At the PBEsol level, a sheet of Ge3Si3P4As2 (+1% biaxial strain in its plane) shows an E_strained − E_unstrained of 1.846 meV per atom and a mean in-plane 2D stress (positive = tensile) of 0.951 N/m. At the PBEsol level, TiSiC2 (P3m1, No. 156) shows a stiffness matrix element C13 of 133.5 GPa, a stiffness matrix element C33 of 196.3 GPa and a stiffness matrix element C44 of 70.82 GPa. According to MACE-MPA-0 (machine-learned potential), Li4VCO6 (C2) has a lowest q = 0 optical phonon frequency ν_opt (minus sign if imaginary) of 11.10 cm-1. At the PBE level, TiCoAg2Al2 (Amm2, No. 38) shows an average DOS within approximately ±0.2 eV of the Fermi level of 0.605 states/eV per atom. According to r2SCAN, In2AsN (P-4m2) (-2% biaxial strain in the (001) plane) has a computed electronic band gap of 0.00 eV. According to PBE, Nb2CN (P4/nmm) (+3% uniaxial strain along [001]) has a cell length a of 3.128 angstrom, a length of lattice vector c of 9.220 angstrom, a ρ of 7.798 g cm⁻³, an average nearest-neighbour interatomic distance of 2.213 angstrom, a shortest N–X distance (X in the first shell) of 2.215 angstrom and a distance from N to its farthest first-shell neighbor of 2.397 angstrom. At the PBEsol+D3 level, Ca2MgCdN2I2 (Cmm2, No. 35) shows a m_e* of 0.27 mₑ. At the PBEsol level, Fe5B2P (I4/mcm, No. 140) shows an average volume per atom of 9.3 Å³/atom. When it is measured, the volume is 9.70 Å³/atom (diffraction). According to HSEsol, BaBiO2Cl (Cmcm, No. 63) has a computed smallest valence-to-conduction band gap at the same k-point of 4.346 eV. Experimentally, it has a band gap of 3.71 eV (powder, UV-vis diffuse reflectance). According to vdW-DF-cx, hexagonal diamond Si has a Hill shear modulus of 57.59 GPa, an isotropic Young's modulus in the Voigt–Reuss–Hill (VRH) scheme of 142.1 GPa, a stiffness matrix element C11 of 175.5 GPa, a stiffness matrix element C12 of 51.65 GPa and a stiffness matrix element C13 of 35.16 GPa. Experiment gives Si (Fd-3m) a shear modulus of 64.1 GPa and a Young's modulus of 160 GPa (298 K). At the PBEsol level, Hf3TiO8 (I-42m) shows a m_e* of 2.92 mₑ. According to PET-OMat-S (machine-learned potential), InGaPSb (P3m1, No. 156) (cell parameters taken from InGaAsSb) (remark: without LO-TO splitting) has a highest-frequency Γ mode without LO–TO splitting of 286 cm-1.